monoclinic Ca3AgSn3 in C2/m, (113) surface by r²SCAN -> γ_surf 0.8 J m⁻²
orthorhombic HfO2 (hafnia) in Pmn21, temperature: 300, grain: 20 by r²SCAN -> lattice contribution to the c-axis thermal conductivity at 300 K from Boltzmann transport theory at the r2SCAN level 14.46 W/(m·K) [lab value: HfO2 (phase not stated): thermal conductivity 1.67 W/(m K) (311 K)]
triclinic Rb9In4As7 in P-1, temperature: 300 by r2SCAN+rVV10 -> lattice contribution to the c-axis thermal conductivity at 300 K from Boltzmann transport theory at the r2SCAN level 0.39 W/(m·K)
orthorhombic YIr in Cmcm by r²SCAN -> calculated band-gap energy 0.0 eV
2H-copper scandium oxide, temperature: 300 by HSE -> lattice thermal conductivity along the c axis at 300 K (BTE, HSE06) 49.41 W/(m·K)
hexagonal NbAl3B8 in P6/mmm by r²SCAN -> mass density 4.17 g/cm³, E_compound − E_competing phases 26 meV atom⁻¹, cohesive energy per atom 5.77 eV per atom, N(EF) 0.19 per eV per atom
hexagonal KCu2ScB2S6 in P63/m by HSE -> calculated minimum vertical gap between the valence and conduction bands 2.66 eV, mass density 2.65 g/cm³, E_compound − E_competing phases 34 meV atom⁻¹
cubic Zn3BeSe4 in P-43m, temperature: 100 by r²SCAN -> largest principal value of the r2SCAN BTE lattice thermal conductivity tensor at 100 K 61.48 W/(m·K), isotope-pure κph at T = 100 K, averaged over directions (BTE, r2SCAN) 80.15 W/(m·K), τ_4ph⁻¹/τ_tot⁻¹ for heat-carrying modes (r2SCAN-BTE, T = 100 K) 2.9 %, κ-weighted median phonon MFP (r2SCAN, BTE, 100 K) 759.1 nm, lattice thermal conductivity along the a axis at 100 K from the Boltzmann transport equation with r2SCAN 61.48 W/(m·K), lattice thermal conductivity along the b axis at 100 K (BTE, r2SCAN) 61.48 W/(m·K)
monoclinic Lu2ZrS5 in C2/m by r2SCAN+rVV10 -> ΔEf -2.1 eV per atom
rhombohedral Sr2Pr2As3Br in R-3m by r2SCAN+rVV10 (remark: 4f moments left out) -> magnetization M 0.0 μ_B/atom
orthorhombic BiInTe in Pnma by HSE -> calculated band-gap energy 0.8 eV
cubic TiVTc2 in Fm-3m, spin-orbit: if heavy by r²SCAN -> ω_log 24.9 meV, r2SCAN London penetration depth λL in the clean limit, including any SOC correction 34 nm, clean-limit coherence length (r2SCAN, with any SOC correction) 1248 nm, r2SCAN λ⟨ω²⟩ with spin-orbit correction where applied 288 meV²
WBO3 in R-3c, start: r²SCAN by DFT (r2SCAN) -> energy gap Eg of the r²SCAN calculation used as input to G₀W₀ 1.59 eV
monoclinic Be3Si6H8F6 in C2 by r²SCAN -> calculated Kane energy at the minimum direct band gap 0.03 eV
CaNiCo2O6 in Cmcm, (310) surface, no spin by r2SCAN+rVV10 -> γ_surf 1.7 J m⁻²
monoclinic Ni2Sc8N8H in C2/m by r²SCAN -> mass density 4.69 g/cm³, E_compound − E_competing phases 51 meV atom⁻¹, cohesive energy per atom 6.11 eV per atom, N(EF) 0.10 per eV per atom
LaLuWB6 in Pbam, (231) surface by r²SCAN -> work function 3.4 eV
tetragonal Fe2IrB in I-4 by r²SCAN -> maximum atomic magnetic moment μ_max 2.96 Bohr magnetons, μ_0M_s 1.58 T, magnitude of the spin polarization at the Fermi level 29 %, lowest energy among non-FM spin configurations, referenced to FM 85 meV per magnetic atom
trigonal SiP (silicon phosphide) in P-3m1, (0001) surface by r²SCAN -> γ_surf 0.0 J m⁻²
monoclinic Sc3Zr2N5 in C2/m by r²SCAN -> cell volume per atom 12 A^3/atom
Zr5Si4O2S4 in I4mm by r²SCAN -> ΔEf -1.8 eV per atom
Li2Cu5Zn5 in P3m1 by r²SCAN -> hyperbolic bandwidth 0.00 eV, chroma in the L*a*b* color space 35, L* 93, colour coordinate a* -6, CIELAB b* 35, plasma energy (minimum over polarisation directions) 7.65 eV
orthorhombic IrGe in Pnma by r²SCAN -> ΔEf -0.3 eV per atom [lab value: formation enthalpy -66.21 kJ/mol, or -0.3431 eV/atom (direct synthesis calorimetry)]
orthorhombic Ba2PbTiO6 in Amm2 by r²SCAN -> mass density 7.12 g/cm³, E_compound − E_competing phases 18 meV atom⁻¹, cohesive energy per atom 5.51 eV per atom